First-principles data

Cs2Bi2O5 [P1, no. 1] (under uniaxial strain of -2.25% in the [100] direction, other dimensions fixed) was studied in DFT (r2SCAN), where its total energy per atom referenced to zero strain equals 3.658 meV atom⁻¹ and its σ (uniaxial, tension positive) equals -2.311 GPa. MnAl2Te4 [I-42m, no. 121] (+2.25% [001]/[110] shear strain) was studied in hybrid DFT (HSE06), where its mean distance to the closest neighbouring atom equals 2.654 Å, its minimum first-shell coordination distance d_min of Te equals 2.638 Å and its distance from tellurium to the furthest atom in its first coordination sphere equals 2.764 Å. MgHfIrRh [F-43m] was studied in DFT-PBEsol (remark: without LO-TO splitting), where its highest-frequency Γ mode without LO–TO splitting equals 306 1/cm. CsRbLi2I4 [Imm2, no. 44] (-1% (100) biaxial strain) was studied in rSCAN, where its total energy per atom referenced to zero strain equals 0.620 meV atom⁻¹ and its mean in-plane normal stress in the tension-positive convention equals -0.231 GPa. Within rSCAN, V6PdSb [Pm-3] is found to have a cell volume per atom of 14.4 Å^3/atom. Zn2CdHgS3Se [Pm, no. 6] (-1.2% (001) biaxial strain) was studied in GLLB-SC, where its theoretical bandgap energy equals 1.38 eV. Pd5ZnAs [P4/mmm, no. 123] (constrained to the Pd5ZnP lattice) was studied in DFT (r2SCAN) (remark: without LO-TO splitting), where its highest-frequency Γ mode without LO–TO splitting equals 264 1/cm. GaAl3N4 [P-43m, no. 215] was studied in GW (G₀W₀@r2SCAN), where its theoretical bandgap energy equals 4.92 eV. As measured, Al0.75Ga0.25N (alloy, wurtzite, P63mc) has a band gap of 5.25 eV (film, 300 K, deep-UV photoluminescence). Within EAM (force field), Ta7Mo [Cmmm, no. 65] (-2.4% (010) biaxial strain) is found to have a total energy per atom referenced to zero strain of 14.88 meV atom⁻¹ and a mean in-plane normal stress in the tension-positive convention of -5.511 GPa. Al2Ge2O7 [C2/m, no. 12] was studied in SevenNet-0 (machine-learned potential), where its lowest optical phonon frequency at Γ (imaginary shown as negative) equals -102.0 1/cm. Within HSE06+D3(BJ), LaThSe4Cl4 [C2, no. 5] is found to have a theoretical bandgap energy of 0.00 eV. Within DFT (r2SCAN), Ag4Zn2InGa [Cmmm, no. 65] (+0.75% [001] uniaxial strain) is found to have a cell volume per atom of 17.1 Å^3/atom. Within DFT (LDA), Sn4S6TeSe [Pm, no. 6] is found to have an electronic density of states near the Fermi level (within about 0.4 eV) of 0.111 states/eV per atom. Within rVV10, MoGeO2 [C2/m, no. 12] is found to have a ΔE_f of -1.36 eV per atom. Within DFT (r2SCAN), BaAu2P4 [Fddd] (+2% biaxial strain in the (010) plane) is found to have a total energy per atom referenced to zero strain of 3.021 meV atom⁻¹ and a mean in-plane normal stress in the tension-positive convention of 1.028 GPa. YInN2 [P3m1] was studied in DFT-PBEsol, where its cell volume per atom equals 16.5 Å^3/atom. ScAg2Zn [Fm-3m] was studied in HISS, where its lowest optical phonon frequency at Γ (imaginary shown as negative) equals 92.82 1/cm. In2Ga2AlAs5 [I-4m2, no. 119] (-1.6% (001) biaxial strain) was studied in DFT-PBEsol, where its total energy per atom referenced to zero strain equals 3.852 meV atom⁻¹ and its mean in-plane normal stress in the tension-positive convention equals -1.586 GPa. Within DFT-PBEsol, Zn2ScNO2 [Cmc2_1, no. 36] is found to have a lowest optical phonon frequency at Γ (imaginary shown as negative) of 116.5 1/cm, an average electronic part of the relative permittivity of 5.189 and a long-wavelength refractive index n_∞ averaged over polarisation directions of 2.278. TiV2SiC4 [P3m1, no. 156] was studied in PET-OMAD-S (machine-learned potential), where its lowest optical phonon frequency at Γ (imaginary shown as negative) equals 96.16 1/cm. ScGaSb2S6 [Pm, no. 6] was studied in v2-sregTM, where its CBM effective mass equals 0.50 m_0. Within TASK, Ca6SeS5 [P-62m, no. 189] is found to have a CBM effective mass of 0.55 m_0. Within DFT (r2SCAN), Co2NiSi3 [C2/m, no. 12] (remark: without LO-TO splitting) is found to have a highest-frequency Γ mode without LO–TO splitting of 427 1/cm. HgO [R3m, no. 160] was studied in MACE-MPA-0 (machine-learned potential) (remark: doubtful: it relaxed to a cell whose proportions differ from the given one's by over 8%; without LO-TO splitting), where its highest-frequency Γ mode without LO–TO splitting equals 352 1/cm.